Within DFT (PBEsol), PbSi3CGe3 in P3m1 is found to have a volume of 20.5 Å³/atom.
Within DFT (PBEsol), ScHf₂NbC₄ in P2/m is found to have a volume of 11.8 Å³/atom.
Within DFT (PBEsol), MoSi₃C₄ in Pmm2 (Pmm2 order) is found to have a volume of 11.0 Å³/atom.
Within DFT (PBEsol), GdSn3 in P4/mmm (-1% uniaxial strain along [110]) is found to have a volume of 25.0 Å³/atom. In experiments on unstrained GdSn3 (Pm-3m), the volume is 25.46 Å³/atom (diffraction).
Within rev-vdW-DF2, GeAs₄STe₆ in P-3m1 (+0.5% biaxial strain in the (0001) plane) is found to have a volume of 26.9 Å³/atom.
SbS₂ in C2/m was studied in PET-MAD-S 1.6+D3(BJ) (machine-learned potential), where its volume equals 23.9 Å³/atom.
Within HSE06 hybrid DFT, SrAuAs in P-6m2 (-1.2% biaxial strain in the (0001) plane) is found to have a volume of 24.6 Å³/atom.
AuCuFe₂O₄ in P-6m2 (+2.4% biaxial strain in the (0001) plane) was studied in PET-OMat-S (machine-learned potential), where its volume equals 12.7 Å³/atom.
Within SevenNet-0 (machine-learned potential), Lu₃ZnN in P4/mmm is found to have a volume of 19.3 Å³/atom.
Within r²SCAN+D3(BJ), ZrSeTe in C2/m (+1.6% uniaxial strain along [010]) is found to have a volume of 28.7 Å³/atom.
Within r2SCAN meta-GGA, ZnGa₂Se₄ in Fd-3m is found to have a volume of 21.9 Å³/atom.
Within PET-OMat-S (machine-learned potential), CaAuGa6 in P4/mmm (at 5 GPa) (remark: doubtful: it relaxed to a cell whose proportions differ from the given one's by over 8%) is found to have a volume of 19.0 Å³/atom.
Within DFT (PBEsol), CuSbAs2 in I-42d is found to have a volume of 23.9 Å³/atom.
nickeline (NiAs) (+1.5% biaxial strain in the (0001) plane) was studied in DFT (PBEsol), where its volume equals 14.1 Å³/atom. In experiments on unstrained NiAs (P63/mmc), the volume is 14.07 Å³/atom (diffraction).
Within rVV10, C₇H₄Br₂O in P2₁ is found to have a volume of 13.0 Å³/atom.
ZnGaSnSb₃ in Imm2 was studied in r2SCAN meta-GGA, where its volume equals 30.7 Å³/atom.